Calculated properties

Formula; Symmetry; Case; Functional; Remark; Result; experiment
Pd-Ag-Hg compound Pd2AgHg; Amm2; -; r2SCAN; -; "modulus of rigidity 35 GPa; modulus of elasticity 96 GPa"; -
MgInAsTe; Pmn21; -; r2SCANh; -; magnetization M 0.00 μB per atom; -
Fe-Ni-Al compound Fe4Ni5Al10; I4/m; -; r2SCAN; -; bulk modulus 141 GPa; -
GdZr7O15F; P1; -; PBE0; -; V/N 12.0 Å³ per atom; -
YTaO4 (yttrium tantalum oxide); I41/amd; -; HSE06; -; calculated band gap Eg 6.05 eV; YTaO4 (P2/c): optical gap = 5.1 eV (at an unstated temperature, from absorption and luminescence, on a powder)
ScHf5N4 (scandium hafnium nitride); C2/m; (100) slab; r2SCAN; -; work function φ 3.51 eV; -
HoNiGe3; Cmmm; (111) surface, no spin; r2SCAN; -; surface formation energy 1.20 J m-2; -
W-Ru-Os compound W2Ru3Os3; P-3m1; (0001) slab, slab: large; RPBE; -; "N adsorption energy (RPBE) -1.06 eV; O adsorption energy (RPBE) -0.76 eV; RPBE adsorption energy of N relative to that of O -0.30 eV"; -
Co2TaAl; Fm-3m; -; r2SCAN; -; enthalpy of formation -0.50 eV atom⁻¹; -
Pt-Zn-Al compound Pt9ZnAl17; I-4m2; H at an interstitial site (H_i); r2SCAN; -; "binding energy of an extra hydrogen atom to the host lattice -0.60 eV; lattice volume expansion due to a single hydrogen interstitial 3.0 Å^3; total magnetic moment of the cell with one extra H atom relative to the pristine cell 0.00 μB"; -
Ca2Ru2O7; Fd-3m; (211) surface; r2SCAN; may be polar; surface formation energy 1.43 J m-2; -
I-Cu2WS4; -; (001) slab; band alignment (HSE06, as a correction to r2SCAN+rVV10); -; "height of the HSE06 conduction band edge above the water reduction level at pH 7 0.03 eV; HSE06 driving force for water oxidation at pH 7 1.01 eV; lesser of the H₂ and O₂ evolution margins in neutral water at the lowest-energy facet with the HSE06 hybrid functional 0.03 eV"; -
LiFe6Ge6; Immm; -; r2SCAN; -; "maximum local moment m_max 2.40 μB; μ0M 0.00 T; magnitude of the spin polarisation of the Fermi-level density of states 0.00 %; energy advantage of parallel spin alignment over the best alternative arrangement -37.5 meV per magnetic atom"; -
W3SbSe5; Cm; -; r2SCAN+rVV10; -; "modulus of rigidity 33 GPa; modulus of elasticity 80 GPa"; -
ScMnCo; Imma; -; r2SCAN; -; bulk modulus 106 GPa; -
K2AgSb (potassium silver antimonide); Cmcm; H at an interstitial site (H_i); r2SCAN, against HSE06's band edges; -; "donor ionisation energy (EC − ED) 0.70 eV; acceptor transition level relative to the valence band maximum 0.99 eV; distance of the deepest charge transition level from the closer band edge 0.70 eV; formation energy of interstitial H⁺ with the Fermi level at the valence band maximum 0.60 eV"; -
YMnWO6 (yttrium manganese tungsten oxide); Pna21; -; HSE06; -; calculated band gap Eg 2.45 eV; -
Mg3Mo6As2Se6; R-3; -; r2SCAN; -; V/N 20.2 Å³ per atom; -
orthorhombic CaTiO3; Pnma; ion: O, by: vacancy, directions: 1; a search for hops corrected in HSE06 (with a learned potential, which alone relaxed some or all structures); here with no correction for the supercell's size; activation energy for oxygen migration by the vacancy mechanism along the most favourable path, calculated with HSE06 0.38 eV; -
LiCoSi2O6; C2/c; (110) slab, nonmagnetic calculation; r2SCAN; -; valence band maximum below the vacuum level 6.53 eV; -
Mg7H12F2; P21/c; -; r2SCAN; -; enthalpy of formation -0.77 eV atom⁻¹; -
Gd2Ti2O7; Fd-3m; -; HSE06 (on a learned potential's structures, which DFT didn't relax again where its forces were small, with any size correction from that potential's own relaxations, and in HSE06's lattice); -; HSE06 migration barrier of interstitial H along the lowest-energy path 0.5 eV; -
Mn-Ga compound MnGa; R-3m; -; r2SCAN; -; V/N 14.6 Å³ per atom; -
CsLi2Sb (cesium lithium antimonide); Pmmn; -; r2SCAN+rVV10; -; bulk modulus 18 GPa; -
Cu2Ni4(TeO6)(TeO3)2; P21212; -; r2SCAN+U; -; "maximum local moment m_max 1.69 μB; μ0M 0.00 T; energy advantage of parallel spin alignment over the best alternative arrangement -7 meV per magnetic atom"; -
Ta5C3N3; C2/m; (13-3) surface; PBEsol; -; work function φ 3.70 eV; -
Pt2PbSb (platinum lead antimonide); Pmmn; -; r2SCAN; -; "modulus of rigidity 34 GPa; modulus of elasticity 92 GPa"; -
HfTiZn3Ga2Ge; Pmmm; -; r2SCAN; -; V/N 15.5 Å³ per atom; -
TlInCl2 (thallium indium chloride); P213; -; r2SCAN+rVV10; -; "D_calc 5.61 g/cm3; energy relative to the most stable decomposition products 33 meV/atom; energy of cohesion 3.00 eV atom⁻¹"; -
Ti2HgO; R-3m; -; r2SCAN; -; V/N 14.2 Å³ per atom; -
Hf2TiGeO8; I-4; -; r2SCAN+rVV10, averaged at 300 K; -; direction-averaged hole mass 2.66 mₑ; -
Fe-Co compound Fe7Co11; P4/mmm; (001) slab; r2SCAN; -; r²SCAN ΔE_ads(O) -0.96 eV; -